Computed values

- CuIn2AsS2 in No. 119, phosphorus dopant on a sulfur site, substitution level 1/10: r²SCAN lattice constant a 4.103 Å, unit cell dimension c 16.80 Å, mean distance between the dopant and its 4 nearest neighbours 2.380 Å, per-atom volume change ΔV/V0 0.038 %
- UCo4B in No. 191, strontium dopant on a uranium site (18-fold site), substitution level 1/6: PBEsol (remark: doubtful) lattice constant a 4.839 Å, unit cell dimension c 6.823 Å, mean distance between the dopant and its 18 nearest neighbours 2.873 Å, per-atom volume change ΔV/V0 1.269 %
- BaSr4O5 in No. 12: HSE06 lattice constant a 12.28 Å, b 3.693 Å, unit cell dimension c 9.081 Å, angle β between the conventional lattice vectors a and c 119.5 °
- L12 VIr3, manganese dopant on a vanadium site, substitution level 1/8: PBEsol lattice constant a 3.793 Å, mean distance between the dopant and its 12 nearest neighbours 2.692 Å, per-atom volume change ΔV/V0 -0.069 %
- Lu6AsS4 in No. 63: r²SCAN lattice constant a 3.772 Å, b 12.39 Å, unit cell dimension c 19.33 Å, calculated density 9.207 g/cm³, mean nearest-neighbour distance 2.660 Å, average bond length from As to its 8 closest atoms 2.961 Å
- ScPtGa in No. 189, tungsten dopant on a scandium site, dopant: W, 11.1%: r²SCAN lattice constant a 7.181 Å, unit cell dimension c 3.438 Å, mean distance between the dopant and its 11 nearest neighbours 2.843 Å, per-atom volume change ΔV/V0 -1.244 %
- monoclinic BaBiO3 in No. 12: r²SCAN lattice constant a 10.64 Å, b 6.150 Å, unit cell dimension c 6.207 Å; vs measured: a = 4.354 Å (perovskite, pseudo-cubic cell parameter of monoclinic crystal, powder x-ray diffraction, on the paper's own axes)
- MgZrPtPd in F-43m, Zn substituting for Mg, 1 in 8: r²SCAN lattice constant a 6.497 Å, mean distance between the dopant and its 8 nearest neighbours 2.806 Å, per-atom volume change ΔV/V0 -0.642 %
- H4FeNBr3 in No. 173, phosphorus dopant on a nitrogen site, substitution level 1/4: r²SCAN lattice constant a 7.507 Å, unit cell dimension c 6.315 Å, mean distance between the dopant and its 4 nearest neighbours 1.399 Å, per-atom volume change ΔV/V0 -0.024 %
- ZnGa2O4 in No. 74, magnesium dopant on a zinc site, substitution level 1/4: r²SCAN lattice constant a 5.810 Å, b 5.927 Å, unit cell dimension c 8.307 Å, mean distance between the dopant and its 6 nearest neighbours 2.047 Å, per-atom volume change ΔV/V0 -0.395 %
- Tl2CdSiTe4 in No. 121: HSE06 lattice constant a 8.573 Å, unit cell dimension c 7.123 Å, calculated density 6.723 g/cm³, mean nearest-neighbour distance 2.827 Å, average bond length from Cd to its 4 closest atoms 2.864 Å; vs measured: a = 8.412, c = 7.029 Å (powder, X-ray diffraction), density 7.075 g/cm³ (tetragonal, X-ray density)
- Na5BrI4 in I4/mmm: HSE06 lattice constant a 4.534 Å, unit cell dimension c 31.94 Å
- Cd3SnSe4 in No. 121, lead dopant on a tin site, substitution level 1/4: r²SCAN lattice constant a 6.308 Å, unit cell dimension c 12.51 Å, mean distance between the dopant and its 4 nearest neighbours 2.936 Å, per-atom volume change ΔV/V0 0.282 %
- Mg2AgInS4 in No. 8: r²SCAN lattice constant a 14.79 Å, b 4.066 Å, unit cell dimension c 7.065 Å
- TlPbBr3 in No. 63: HSE06 lattice constant a 4.436 Å, b 14.58 Å, unit cell dimension c 11.20 Å, calculated density 5.970 g/cm³, mean nearest-neighbour distance 3.093 Å, shortest interatomic distance 3.029 Å
- Mg4ZnGa in No. 123: r²SCAN lattice constant a 3.228 Å, unit cell dimension c 11.29 Å, calculated density 3.281 g/cm³, mean nearest-neighbour distance 2.855 Å, shortest interatomic distance 2.841 Å
- Pb6CdTe7 in No. 139, indium dopant on a lead site (site 2 of 3), substitution level 1/12: r²SCAN lattice constant a 4.558 Å, unit cell dimension c 45.28 Å, mean distance between the dopant and its 6 nearest neighbours 3.227 Å, per-atom volume change ΔV/V0 -0.928 %
- zinc blende BeS, carbon dopant on a beryllium site, substitution level 1/27: r²SCAN lattice constant a 4.876 Å, mean distance between the dopant and its 4 nearest neighbours 2.151 Å, per-atom volume change ΔV/V0 0.163 %
- LuScTa2O8 in No. 3: r²SCAN lattice constant a 4.918 Å, b 5.716 Å, unit cell dimension c 5.180 Å
- YRuCu in No. 12: r²SCAN lattice constant a 9.294 Å, b 5.148 Å, unit cell dimension c 5.081 Å
- CuZn2GaTe4 in No. 121, bismuth dopant on a tellurium site, substitution level 1/16: r²SCAN lattice constant a 6.060 Å, unit cell dimension c 12.23 Å, mean distance between the dopant and its 4 nearest neighbours 2.663 Å, per-atom volume change ΔV/V0 0.447 %
- antifluorite Mg2Ge in Fm-3m, Br substituting for Ge, 1 in 16: r²SCAN lattice constant a 6.400 Å, mean distance between the dopant and its 8 nearest neighbours 3.026 Å, per-atom volume change ΔV/V0 1.585 %
- CsAuNH3 in No. 15, mercury dopant on a gold site, substitution level 1/8: PBEsol lattice constant a 7.698 Å, b 6.834 Å, unit cell dimension c 16.31 Å, mean distance between the dopant and its 4 nearest neighbours 2.905 Å, per-atom volume change ΔV/V0 2.098 %
- CaNi4B in No. 191, carbon dopant on a boron site, substitution level 1/6: r²SCAN lattice constant a 4.999 Å, unit cell dimension c 6.744 Å, mean distance between the dopant and its 6 nearest neighbours 1.949 Å, per-atom volume change ΔV/V0 -0.281 %